DFT results

Q: What does GGA-PBE give for Na2 Se4 W1 (space group Fd-3m, No. 227)?
A: The density is 4.479 g/cm³, the mean distance to the nearest neighbour is 2.542 Å, the lattice constant a is 11.74 Å and the mean distance from the Se site to its first shell of neighbours is 2.335 Å.

Q: What does GGA-PBE give for A15 trivanadium silicide (space group Pm-3n, No. 223) (biaxially strained by -2% in the (001) plane)?
A: The density is 5.889 g/cm³, the mean distance to the nearest neighbour is 2.364 Å, the shortest distance from V to its first shell of neighbours is 2.231 Å, the longest distance from V to its first shell of neighbours is 2.932 Å and the strain normal to the (001) plane is 2.162 %.
Experiment gives unstrained V3Si (Pm-3n) a density of 5.7 g/cm³ (298 K).

Task: estimate the GGA-PBE result for wurtzite zinc monosulfide (space group P63mc, No. 186).
Answer: density 4.005 g/cm³, mean distance to the nearest neighbour 2.357 Å, lattice constant a 3.846 Å, lattice constant c 6.307 Å and shortest distance from Zn to another atom 2.357 Å
When it is measured, the density is 4.09 g/cm³ (wurtzite 2H, X-ray density) and a = 3.82, c = 6.26 Å (hexagonal).

Task: estimate the GGA-PBEsol result for SnSiO4 (space group Cmmm).
Answer: density 5.871 g/cm³, mean distance to the nearest neighbour 1.838 Å, lattice constant a 6.273 Å, lattice constant b 6.435 Å, lattice constant c 2.954 Å and mean distance from the Si site to its 6 nearest neighbours 1.830 Å

Task: estimate the GGA-PBE result for wolframite-type ScTaO4 (space group P2/c).
Answer: density 6.734 g/cm³, mean distance to the nearest neighbour 1.965 Å, lattice constant a 4.833 Å, lattice constant b 5.749 Å, lattice constant c 5.147 Å and β of the conventional cell 91.36 °

Q: What does r²SCAN give for La5Bi3 (space group P63/mcm)?
A: The density is 7.940 g/cm³, the mean distance to the nearest neighbour is 3.307 Å, the lattice constant a is 9.728 Å, the lattice constant c is 6.745 Å and the mean distance from the Bi site to its 11 nearest neighbours is 3.573 Å.

Task: estimate the GGA-PBEsol result for HgCuO (space group Cmme).
Answer: density 8.836 g/cm³, mean distance to the nearest neighbour 1.998 Å, lattice constant a 5.645 Å, lattice constant b 8.640 Å, lattice constant c 4.317 Å and mean distance from the Hg site to its 2 nearest neighbours 2.399 Å

Q: What does rev-vdW-DF2 give for Mg1 O2 Pb1 (space group P4/nmm, No. 129)?
A: The density is 5.988 g/cm³, the mean distance to the nearest neighbour is 2.167 Å, the lattice constant a is 3.997 Å, the lattice constant c is 9.146 Å and the mean distance from the Pb site to its 4 nearest neighbours is 2.335 Å.

Q: What does GGA-PBEsol give for Cu2 H1 I1 O1 (space group Pnma, No. 62)?
A: The density is 5.244 g/cm³, the mean distance to the nearest neighbour is 1.726 Å, the lattice constant a is 10.69 Å, the lattice constant b is 4.956 Å, the lattice constant c is 6.477 Å and the mean distance from the Cu site to its 2 nearest neighbours is 2.110 Å.

Task: estimate the GGA-PBEsol result for manganese monotelluride (MnTe) (space group R-3m, No. 166).
Answer: density 6.679 g/cm³, mean distance to the nearest neighbour 2.831 Å, lattice constant a 3.987 Å, lattice constant c 9.890 Å and mean distance from the Te site to its 6 nearest neighbours 2.831 Å
Measurements on MnTe (hexagonal, P63/mmc) find a density of 6 g/cm³ (298 K).

Q: What does GGA-PBEsol give for Co4 Nb1 Ti1 (space group F-43m, No. 216)?
A: The density is 8.738 g/cm³, the mean distance to the nearest neighbour is 2.456 Å, the lattice constant a is 6.590 Å and the mean distance from the Ti site to its 16 nearest neighbours is 2.761 Å.

Task: estimate the GGA-PBEsol result for C2 Nb1 Si1 Ta2 (space group P-3m1, No. 164).
Answer: density 10.90 g/cm³, mean distance to the nearest neighbour 2.267 Å, lattice constant a 3.099 Å, lattice constant c 9.291 Å and mean distance from the Nb site to its 6 nearest neighbours 2.227 Å

Q: What does PBE+D3(BJ) give for ordered WS1.5Te0.5 (space group P3m1, No. 156)?
A: The density is 8.658 g/cm³, the mean distance to the nearest neighbour is 2.466 Å, the lattice constant a is 3.234 Å, the lattice constant c is 12.53 Å and the mean distance from the W site to its 6 nearest neighbours is 2.491 Å.

Q: What does PBE+D3(BJ) give for Sn4ZrSe10 (space group P-3m1)?
A: The density is 5.943 g/cm³, the mean distance to the nearest neighbour is 2.716 Å, the lattice constant a is 3.813 Å and the mean distance from the Zr site to its 6 nearest neighbours is 2.699 Å.

Q: What does GGA-PBE give for Sc6Cr2CN (space group Fm-3m)?
A: The density is 3.639 g/cm³, the mean distance to the nearest neighbour is 2.433 Å, the lattice constant a is 9.002 Å and the mean distance from the Cr site to its 12 nearest neighbours is 3.183 Å.

Q: What does r²SCAN give for Pb1 S1 Se1 Zn1 (space group P4/mmm, No. 123)?
A: The density is 6.807 g/cm³, the mean distance to the nearest neighbour is 2.780 Å, the lattice constant a is 4.103 Å, the lattice constant c is 5.559 Å and the mean distance from the Zn site to its 6 nearest neighbours is 2.861 Å.

Q: What does GGA-PBE give for CrV4TaO12 (space group Cmmm)?
A: The density is 5.600 g/cm³, the mean distance to the nearest neighbour is 1.918 Å, the lattice constant a is 6.475 Å, the lattice constant b is 6.537 Å, the lattice constant c is 8.810 Å and the mean distance from the Cr site to its 6 nearest neighbours is 1.971 Å.

Task: estimate the r²SCAN result for In4 Ni1 (space group I4/mmm, No. 139).
Answer: density 7.957 g/cm³, mean distance to the nearest neighbour 2.884 Å, lattice constant a 3.134 Å, lattice constant c 22.01 Å and mean distance from the Ni site to its 12 nearest neighbours 2.856 Å

Q: What does GGA-PBEsol give for hexagonal close-packed elemental lead?
A: The density is 11.48 g/cm³, the mean distance to the nearest neighbour is 3.452 Å, the lattice constant a is 3.452 Å, the lattice constant c is 5.809 Å and the mean distance from the Pb site to its 12 nearest neighbours is 3.487 Å.
Measurements on Pb (P63/mmc) find a = 3.48, c = 5.59 Å (diffraction). Measurements on Pb (Fm-3m) find a density of 11.34 g/cm³ (cast).

Q: What does LDA give for Bi1 Cl5 Li2 (space group I4/m, No. 87) (remark: doubtful)?
A: The density is 3.666 g/cm³ and the lattice constant a is 8.140 Å.

Task: estimate the GGA-PBE result for akimotoite (magnesium metasilicate) (space group R-3, No. 148).
Answer: density 3.675 g/cm³, mean distance to the nearest neighbour 1.830 Å, lattice constant a 4.784 Å, lattice constant c 13.73 Å and shortest distance from Mg to another atom 2.012 Å
When it is measured, the density is 3.8 g/cm³ (ilmenite, 298 K) and a = 4.722, c = 13.56 Å (ilmenite, hexagonal setting, powder X-ray diffraction).

Q: What does GGA-PBEsol give for Cr1 Mo1 N2 (space group P-3m1, No. 164) (P-3m1 site ordering, fraction of unlike pairs = 25%) (remark: doubtful: the cells may differ in a second way, such as a distortion that only some of them made, so their differences needn't come from the stated change)?
A: The density is 8.238 g/cm³ and the mean distance to the nearest neighbour is 2.053 Å.

Task: estimate the GGA-PBEsol result for Ag2 La1 (space group P6/mmm, No. 191).
Answer: density 8.396 g/cm³, mean distance to the nearest neighbour 2.927 Å, lattice constant a 4.766 Å, lattice constant c 3.566 Å and mean distance from the Ag site to its 3 nearest neighbours 2.751 Å

Task: estimate the GGA-PBE result for lutetium orthoaluminate (LuAlO3) (space group I4/mcm, No. 140).
Answer: density 8.380 g/cm³, mean distance to the nearest neighbour 1.950 Å, lattice constant a 5.195 Å, lattice constant c 7.340 Å and mean distance from the Lu site to its 8 nearest neighbours 2.433 Å
In the lab, LuAlO3 (perovskite, Pnma) shows a density of 8.34 g/cm³ (single crystal).

Q: What does GGA-PBEsol give for Mn2Co2PdNi3 (space group Pmm2)?
A: The density is 9.410 g/cm³, the mean distance to the nearest neighbour is 2.456 Å, the lattice constant a is 3.571 Å, the lattice constant b is 3.575 Å, the lattice constant c is 7.054 Å and the mean distance from the Mn site to its 12 nearest neighbours is 2.516 Å.

Q: What does GGA-PBEsol give for PbCl2 (space group Fm-3m) (-3% uniaxial strain along [110])?
A: The density is 5.596 g/cm³, the mean distance to the nearest neighbour is 2.966 Å, the shortest distance from Pb to its first shell of neighbours is 2.966 Å, the longest distance from Pb to its first shell of neighbours is 3.022 Å and the mean transverse strain is 1.233 %.
Experiment gives unstrained PbCl2 (orthorhombic, Pnma) a density of 5.9 g/cm³ (298 K).

Task: estimate the GGA-PBEsol result for spinel ZnSc2O4 (biaxially strained by +2% in the (001) plane).
Answer: density 4.350 g/cm³, mean distance to the nearest neighbour 2.051 Å, shortest distance from Sc to its first shell of neighbours 2.092 Å, longest distance from Sc to its first shell of neighbours 2.121 Å and strain normal to the (001) plane -2.026 %

Task: estimate the GGA-PBE result for Si3Ge5 (space group P-43m) (-0.5% biaxial strain in the (001) plane).
Answer: density 4.148 g/cm³, mean distance to the nearest neighbour 2.436 Å, shortest distance from Si to its first shell of neighbours 2.431 Å, longest distance from Si to its first shell of neighbours 2.431 Å and strain normal to the (001) plane 0.343 %

Task: estimate the GGA-PBEsol result for Ag1 O8 Pt3 Sc1 (space group R3m, No. 160).
Answer: density 8.946 g/cm³, mean distance to the nearest neighbour 2.043 Å, lattice constant a 6.166 Å, lattice constant c 14.65 Å and mean distance from the Sc site to its 6 nearest neighbours 2.177 Å

Task: estimate the GGA-PBEsol result for rock-salt HfN (space group Fm-3m).
Answer: density 14.12 g/cm³, mean distance to the nearest neighbour 2.245 Å, lattice constant a 4.490 Å and mean distance from the N site to its 6 nearest neighbours 2.245 Å
As measured, it has a density of 13.8 g/cm³ (NaCl type, X-ray density) and a = 4.52 Å (experimental value quoted from Structure Reports).

Task: estimate the GGA-PBEsol result for Ir3 Pd1 (space group Pm-3m, No. 221).
Answer: density 20.03 g/cm³, mean distance to the nearest neighbour 2.715 Å, lattice constant a 3.840 Å and mean distance from the Ir site to its 12 nearest neighbours 2.715 Å

Task: estimate the GGA-PBEsol result for ordered Sn0.25Si0.75 (space group P-4m2, No. 115).
Answer: density 3.627 g/cm³, mean distance to the nearest neighbour 2.432 Å, lattice constant a 4.025 Å, lattice constant c 5.736 Å and mean distance from the Sn site to its 4 nearest neighbours 2.556 Å